Simulation summary

Crystal  Space group  System  Method  Remark  Result  measured
lead copper oxide PbCu2O2  I4_1/amd, No. 141  -  LDA+U  -  calculated minimum vertical band gap 1.198 eV  PbCu2O2 (C2/c): band gap 1.7 eV (powder, optical measurement)
Ge2IrNi3Si2  Amm2, No. 38  -  SevenNet-0 (machine-learned potential)  doubtful: it relaxed to a cell whose proportions differ from the given one's by over 8%  incompressibility 208 GPa  -
niobium nickel silicide NbNiSi  P4/nmm, No. 129  -  r2SCAN  -  mean atomic volume 13.5 Å3/atom  -
strontium iridium oxide SrIr2O6  P-31m, No. 162  ε_[0001] = +2.25%, uniaxial  LDA  -  density of states N(E) averaged over approximately E_F ± 0.2 eV 0.837 states/eV per atom; spin polarization near the Fermi level 27.60 %; maximum atom-resolved spin moment 0.460 μ_B  -
Hf3Al5  Pmmm  on the lattice of Hf3Ga5  PBEsol  -  density of states N(E) averaged over approximately E_F ± 0.2 eV 0.490 states/eV per atom  -
gold silicide AuSi  P6_3/mmc, No. 194  -  r2SCAN-L  -  calculated bandgap energy 0.00 eV  -
SnBr2  Pnma  -  r2SCAN+rVV10  -  m_e* 0.57 m₀  -
BaW2O4  I41/amd  -  HSE06  -  calculated bandgap energy 0.00 eV  -